Crystal & Symmetry & System & Functional & Theoretical direct gap E$_g$,dir [eV] & experimental value \\
\hline
LaLuO3 & P3m1 & +0.8% biaxial strain in the (11-20) plane & HSE06@PBE & 6.022 & LaLuO3 (Pnma): optical gap = 5.6 eV (at an unstated temperature, on a single crystal) \\